Computed values

* W8Ta2Ti (C2/m): rev-vdW-DF2 electronic density of states near the Fermi level (within about 0.4 eV) 0.546 states/eV per atom
* CdSnZn2O4 (P2/m): HSE06 calculated band gap Eg 0.71 eV
* Zr5BSn3 (P63/mcm): r2SCAN volume per atom 20.5 Å^3/atom
* Zr3Ge (Pm-3n): PET-OMat-S (machine-learned potential) volume per atom 20.7 Å^3/atom
* Tl2Ni3SeS (R3m): PBEsol elastic constant C33 115.1 GPa, elastic constant C44 30.28 GPa, Poisson's ratio (Hill) 0.336, polycrystalline longitudinal elastic wave velocity vl 3.358 km/s, isotropic aggregate VS 1.669 km/s, θD from elastic constants 216.5 K
* GaFe5Si2 (I4/mmm): PBEsol bulk elastic modulus 252 GPa
* tungsten disulfide (WS2) (P-6m2), -0.75% biaxial strain in the (0001) plane: rev-vdW-DF2 volume per atom 18.3 Å^3/atom; vs measured: unstrained WS2 (R3m): volume = 17.74 Å³/atom (diffraction)
* BaAg2SnSe3Te (P1): vdW-DF2 calculated direct band gap 0.395 eV
* zirconium nitride iodide (ZrNI), sheet, on the lattice of UNI: HSE06 ionisation energy 6.64 eV
* CrMoPAs3 (Cm): PBEsol+DMFT largest local d moment surviving at long times in the paramagnet 0.417 μB, largest instantaneous d-electron local moment 1.995 μB, mass enhancement m*/m 1.292
* CdGaSiN3 (Cc): MACE-MPA-0 (machine-learned potential) heat of formation -0.57 eV/atom
* RuSi2 (P4/mmm): MACE-MPA-0 (machine-learned potential) bulk elastic modulus 202 GPa
* Hf4Co3Au (Pm): HSE06 calculated band gap Eg 0.00 eV
* Rh2CoCuAl4 (R-3m): PBEsol heat of formation -0.72 eV/atom
* PtPdTa6 (Pm-3), +1.6% uniaxial strain along [111], other dimensions held: PBEsol electronic density of states near the Fermi level (within about 0.2 eV) 1.056 states/eV per atom, ΔE vs. the undeformed cell 4.268 meV atom⁻¹, uniaxial stress σ (positive in tension) 5.091 GPa
* Cr2Ta3 (I4/mmm): HSE06 (remark: doubtful: it includes the strain energy of another functional's geometry) heat of formation 0.34 eV/atom
* Sr2SiCN4 (C2/m), -0.8% biaxial strain in the (001) plane: HSE06@PBE calculated band gap Eg 2.56 eV
* InAl3As3Bi (Amm2): AK13 mh* (harmonic average over directions) 0.232 m_0
* GaAlPd5Ca (Cmmm): PET-OMAD-S (machine-learned potential) volume per atom 15.4 Å^3/atom
* Y2CaBaO8 (Cm): SG4 electronic density of states near the Fermi level (within about 0.4 eV) 0.843 states/eV per atom
* NiRhVTa5 (P1), P1 order with 58% unlike pairs: r2SCAN heat of formation -0.19 eV/atom
* CuNiLa2 (Amm2), +4.5% shear strain between [100] and [001]: r2SCAN avg. NN distance rNN 2.790 Å, shortest Ni–neighbor distance in the first coordination shell 2.649 Å, longest Ni bond length in the first coordination shell 3.415 Å
* NbMoCN (P4/mmm): PBEsol volume per atom 10.4 Å^3/atom
* gallium(III) oxide (Ga2O3) (Pnma): HSE06 calculated band gap Eg 3.40 eV; vs measured: Ga2O3 (C2/m): band gap = 4.8 eV (approximate)
* In4N3P (Cm), +1.6% biaxial strain in the (001) plane: PET-MAD-S 1.6 (machine-learned potential) ΔE vs. the undeformed cell 5.038 meV atom⁻¹, mean in-plane stress (negative in compression) 2.799 GPa
* trimanganese silicide (Mn3Si) (Fm-3m): HSE06 (remark: doubtful: the run may have ended in a false, metastable or unconverged electronic or spin state) net magnetic moment μ 0.75 μB per atom
* GaAlZn2Ag2Te6 (P1): optB88-vdW (remark: doubtful: it includes the strain energy of another functional's geometry) heat of formation -0.34 eV/atom
* ordered In0.375Ga0.625As (R3m), at 4 GPa: PBEsol volume per atom 23.4 Å^3/atom
* hexagonal close-packed argon: r²SCAN+D4 calculated band gap Eg 9.57 eV; vs measured: Ar (fcc, Fm-3m): band gap = 14.19 eV
* niobium monocarbide (NbC) (P-6m2): HSE06 volume per atom 11.4 Å^3/atom; vs measured: NbC (Fm-3m): volume = 11.16 Å³/atom (diffraction)
* Au2NiSn (R3m), +1.8% shear strain between [1-100] and [0001]: r²SCAN+SOC electronic density of states near the Fermi level (within about 0.2 eV) 0.530 states/eV per atom, mean Fermi velocity ⟨vF⟩ 6.369 10⁵ m/s
* C2N2S2Se (Pnma), at 1.5 GPa: evGW0@PBEsol calculated direct band gap 4.248 eV